Computed values

Q: What does r2SCAN+rVV10 give for Sc<sub>3</sub>PbBiTe (P6<sub>3</sub>mc)?
A: The mean atomic volume is 27 Å³ per atom.

Q: What does HSE06 give for Mg2In2O5 (Cmcm)?
A: The mean atomic volume is 11 Å³ per atom.

Q: What does optB86b-vdW give for BiZn(OH)Te<sub>2</sub>·5H<sub>2</sub>O (Cm)?
A: The mean atomic volume is 14 Å³ per atom.

When Nb2CS2 (R-3m) is measured, the volume is 15.76 Å³/atom (diffraction).
Q: What does r2SCAN give for Nb2CS2 (R-3m)?
A: The mean atomic volume is 16 Å³ per atom.

Task: estimate the r2SCAN result for BaIr<sub>4</sub>B<sub>4</sub> (P4<sub>2</sub>/n).
Answer: mean atomic volume 13 Å³ per atom

Task: estimate the r2SCAN result for TiSnF<sub>6</sub> (P1).
Answer: mean atomic volume 15 Å³ per atom

Task: estimate the r2SCAN result for Cd2SiO4 (Fd-3m).
Answer: mean atomic volume 12 Å³ per atom

Q: What does HSE06 give for Ti<sub>2</sub>Ta<sub>2</sub>O<sub>9</sub> (C2/m)?
A: The mean atomic volume is 13 Å³ per atom.